{"compound": "Ge3S2Se4", "space_group": "#164", "method": "LDA", "remark": "without LO-TO splitting", "highest optical phonon frequency at Γ [cm-1]": 374}
{"compound": "CuInSe2", "space_group": "#166", "method": "PET-MAD-S 1.6 (machine-learned potential)", "Hill-averaged shear modulus G_H [GPa]": 11.86, "aggregate Young's modulus Y (VRH) [GPa]": 33.04, "elastic stiffness constant C11 [GPa]": 64.43, "elastic stiffness constant C12 [GPa]": 28.17, "elastic stiffness constant C13 [GPa]": 37.86, "elastic stiffness constant C33 [GPa]": 180.1, "observed": "CuInSe2 (I-42d): shear modulus 21.81 GPa (polycrystal, 295 K, from pulse-echo speeds of sound); CuInSe2 (chalcopyrite, I-42d): Young's modulus 68.8 GPa (ultrasound)"}
{"compound": "InMn", "space_group": "#191", "system": "uniaxial strain ε = +1% along [11-20]", "method": "r2SCAN", "lowest optical phonon frequency at Γ (imaginary shown as negative) [cm-1]": 54.94}
{"compound": "Sc2Ba3O6", "space_group": "#139", "method": "SCAN+rVV10", "electron effective mass m* [m_0]": 1.08}
{"compound": "AgBa2O3", "space_group": "#71", "method": "r2SCAN", "atomic volume [A^3/atom]": 18.2}
{"compound": "MoGe", "space_group": "#63", "method": "PET-OMat-S (machine-learned potential)", "atomic volume [A^3/atom]": 15.7}
{"compound": "ScCu4Sn", "space_group": "F-43m", "method": "r2SCAN", "atomic volume [A^3/atom]": 14.6}
{"compound": "Ni3YSi2", "space_group": "#65", "method": "PBEsol", "remark": "without LO-TO splitting", "highest optical phonon frequency at Γ [cm-1]": 472}
{"compound": "Ta2AgLiSe6", "space_group": "#146", "method": "LDA", "electron effective mass m* [m_0]": 0.35}
{"compound": "Hf2GaZn3", "space_group": "R-3m", "method": "optB88-vdW", "enthalpy of formation [eV per atom]": -0.30}
{"compound": "InB3N4", "space_group": "#215", "system": "+2% biaxial strain parallel to (111)", "method": "GFN1-xTB (tight binding)", "ΔE vs. the undeformed cell [meV atom⁻¹]": 9.570, "average in-plane stress (σ_xx + σ_yy)/2 (tensile > 0) [GPa]": 9.151}
{"compound": "Sn2CsF5", "space_group": "#139", "method": "r2SCAN", "crystal density [g cm⁻³]": 5.140, "average nearest-neighbor distance ⟨d_NN⟩ [angstrom]": 2.377, "cell parameter a [angstrom]": 4.564, "lattice constant c [angstrom]": 14.43, "mean distance between the tin site and the 5 closest atoms [angstrom]": 2.307}